Formula  Space group  System  experiment  Method  Remark  Result
Cd<sub>2</sub>ZnCl<sub>6</sub>  No. 12  two-dimensional (2D) nanosheet, 1 ML  -  PET-OMAD-S+D3(BJ) (machine-learned potential)  -  cleavage energy 0.28 J/m2
SrYTiB<sub>2</sub>O<sub>7</sub>  No. 146  -  -  DFT (PBEsol)  doubtful: the cell and its end members may not have kept one structure  energy of mixing from SrTi2B2O7 and SrY2B2O7 in the R32 structure 6.087 meV/atom
BiSb<sub>3</sub>Se<sub>4</sub>Te<sub>2</sub>  -  neutral point defect V<sub>Se</sub> (site 2 of 4) in a sheet, 20-atom supercell  -  rev-vdW-DF2  -  ionization energy 5.10 eV
Sr2HfSnO6  I4/m  (100) surface, 8.7 Å film  -  r2SCAN meta-GGA  -  electron affinity 3.13 eV
trigonal tellurium(0001) surface  -  d<sub>slab</sub> = 10.0 Å  -  DFT (PBE)  -  mean distance to the nearest neighbour 2.809 Å; distance between the film's outermost nuclei 7.161 Å; shortest distance between two atoms 2.724 Å
ordered Nb<sub>3</sub>Al<sub>0.5</sub>Ga<sub>0.5</sub>  No. 200  -  -  r2SCAN meta-GGA  -  lattice constant a 5.172 Å
Ga<sub>2</sub>AlAs<sub>3</sub>(010) surface  No. 44  d<sub>slab</sub> = 12.2 Å  -  DFT-LDA  -  electron affinity 4.40 eV
RuRh<sub>3</sub>Al<sub>4</sub>  No. 229  -  -  DFT (PBEsol)  -  formation energy -1.03 eV/atom
indium monosulfide  -  two-dimensional (2D) nanosheet  -  r2SCAN meta-GGA  -  electron affinity 4.21 eV
ordered Sc<sub>0.5</sub>Al<sub>0.5</sub>N(110) surface  No. 123  d<sub>slab</sub> = 15.0 Å  -  DFT (PBEsol)  -  ionization energy 3.67 eV
ordered Ga<sub>0.5</sub>Al<sub>0.5</sub>As(100) surface  No. 31  d<sub>slab</sub> = 6.1 Å  -  DFT-LDA  -  electron affinity 4.59 eV
ordered In<sub>0.8</sub>Ga<sub>0.2</sub>Sb(11-20) surface  No. 160  d<sub>slab</sub> = 7.0 Å  -  r2SCAN meta-GGA  doubtful: it includes the strain energy of another functional's geometry  surface energy 0.47 J/m2
gold(III) sulfide(010) surface  No. 43  d<sub>slab</sub> = 3.6 Å  -  PBE+D3  -  ionization energy 5.82 eV
ordered Zr<sub>0.5</sub>Ti<sub>0.5</sub>NCl  No. 10  -  -  PET-OMAD-S+D3(BJ) (machine-learned potential)  -  volume 15.2 Å³/atom
boron nitride  No. 187  two-dimensional (2D) nanosheet, 1 ML  -  DFT-LDA  -  mean electron effective mass 0.92 m_e
ordered Hf<sub>0.25</sub>Ti<sub>0.75</sub>(100) surface  No. 44  d<sub>slab</sub> = 4.5 Å  -  revPBE  -  density of states within about 0.2 eV of the Fermi level 1.700 states/eV per atom
LiYAgP2  P2/m  neutral Y-on-Li antisite, 30-atom cell  -  DFT (PBEsol)  -  mean outward shift of the defect site's first shell of neighbours 0.142 Å; largest shift of a host atom 0.231 Å
ordered MoSSe<sub>0.5</sub>Te<sub>0.5</sub>  No. 156  -  -  r2SCAN+rVV10  -  lattice constant a 3.297 Å; lattice constant c 26.02 Å
2H-gallium arsenide(10-10) surface  -  d<sub>slab</sub> = 13.9 Å  GaAs (F-43m): surface energy = 0.87 J/m² ((110) face, fracture energy, fracture experiments)  PBE+D3(BJ)  doubtful: it includes the strain energy of another functional's geometry  surface energy 0.73 J/m2
FeCoNi<sub>2</sub>(110) surface  No. 25  d<sub>slab</sub> = 6.1 Å  -  DFT (PBE)  -  work function 4.92 eV
TiSiC2  P63mc  neutral C vacancy (next to 3 Si and 1 Ti), 32-atom cell  -  DFT-LDA  doubtful: the moment doesn't fit the electron count, so bands are partly filled on this k-mesh  net spin moment of the cell 0.625 μB; largest spin moment on one atom 0.148 μB
2H-copper scandium oxide  -  -  a = 3.216, c = 11.408 Å (50 K, diffraction)  DFT (PBE)  -  lattice constant a 3.249 Å; lattice constant c 11.46 Å
In<sub>3</sub>PAs<sub>2</sub>  No. 119  -  -  r2SCAN meta-GGA  -  mean electron effective mass 0.03 m_e
GaAlS<sub>3</sub>  No. 148  point defect Si<sub>Ga</sub>, x_Si = 12.5%  -  r2SCAN meta-GGA  doubtful: the moment doesn't fit the electron count, so bands are partly filled on this k-mesh  net spin moment of the cell 0.750 μB; largest spin moment on one atom 0.170 μB